First-principles data

In5GaN6 (space group Pmm2) by GFN1-xTB (tight binding) → bulk modulus 80 GPa
Ti4Ni7Ge6 (space group Im-3m) by PET-OMat-S (machine-learned potential) → bulk modulus 154 GPa
KLaSn2O6 (space group Pmm2) by GGA-PBE → bulk modulus 129 GPa
body-centered cubic Mg by PET-MAD-S 1.6 (machine-learned potential) → bulk modulus 37 GPa [lab value: Mg (P63/mmc): bulk modulus = 35.4 GPa (300 K)]
GePb4C4Sn (space group Imm2) by MACE-MPA-0 (machine-learned potential) → bulk modulus 72 GPa
PbS (space group Fm-3m), same cell size and shape as PbSe by DFT-LDA → bulk modulus 42 GPa [lab value: unstrained PbS (Fm-3m): bulk modulus = 52.8 GPa]
ScYAl2N4 (space group P2/m) by GGA-PBEsol → bulk modulus 214 GPa
face-centered cubic Co by r²SCAN → bulk modulus 217 GPa [lab value: bulk modulus = 182 GPa (300 K)]
Mo3TlN (space group Pm-3m) by r²SCAN → bulk modulus 245 GPa
WMoN2 (space group R3) by GGA-PBEsol → bulk modulus 397 GPa
fcc Pd by r²SCAN → bulk modulus 186 GPa [lab value: bulk modulus = 193.1 GPa (fcc, 298 K, derived from single-crystal elastic constants)]
HfZrSn2O8 (space group C2/m) by MACE-MPA-0 (machine-learned potential) → bulk modulus 185 GPa
SrCaO2 (space group R-3m) by GGA-PBE → bulk modulus 95 GPa
La4Se3S (space group Pm-3m), same cell size and shape as Lu4Se3S by GGA-PBE → bulk modulus 191 GPa
SnHfGe2 (space group P-4m2) by PET-OMat-S (machine-learned potential) → bulk modulus 53 GPa
AgFeGa4Se8 (space group C2) by PET-OMat-S (machine-learned potential) → bulk modulus 34 GPa
TlI (space group Cmcm) by rev-vdW-DF2 → bulk modulus 16 GPa [lab value: bulk modulus = 17.1 GPa]
PbFe2TiO6 (space group R3) by MACE-MPA-0 (machine-learned potential) → bulk modulus 155 GPa
MoSnSe4 (space group Imma) by MACE-MPA-0 (machine-learned potential) → bulk modulus 26 GPa
CuCo2Ni (space group I4/mmm) by EAM (force field) → bulk modulus 168 GPa
face-centered cubic Ag by GGA-PBEsol → bulk modulus 119 GPa [lab value: bulk modulus = 100 GPa (fcc)]
ZnO (space group F-43m) by rev-vdW-DF2 → bulk modulus 136 GPa [lab value: ZnO (wurtzite, P63mc): bulk modulus = 139.4 GPa]
CsSb2 (space group Fd-3m) by GGA-PBEsol → bulk modulus 34 GPa
MoGeHf (space group I4mm) by MACE-MPA-0 (machine-learned potential) → bulk modulus 176 GPa
ScInN2 (space group P4/mmm) by GGA-PBE → bulk modulus 177 GPa
BaSrCu2O4 (space group Amm2) by MACE-MPA-0 (machine-learned potential) → bulk modulus 85 GPa
HfZr7N8 (space group I4/mmm) by PET-OMat-S (machine-learned potential) → bulk modulus 240 GPa
Pb2Si3C5 (space group P3m1) by PET-OMat-S (machine-learned potential) → bulk modulus 141 GPa
Sc3GaN4 (space group Pm-3m) by GGA-PBE → bulk modulus 194 GPa
MgZnSn2O6 (space group R3) by SevenNet-l3i5 (machine-learned potential) → bulk modulus 141 GPa
Sc2AlGa3N6 (space group P2/m) by GGA-PBEsol → bulk modulus 223 GPa
Ga3PAsBi (space group Imm2) by MACE-MPA-0 (machine-learned potential) → bulk modulus 56 GPa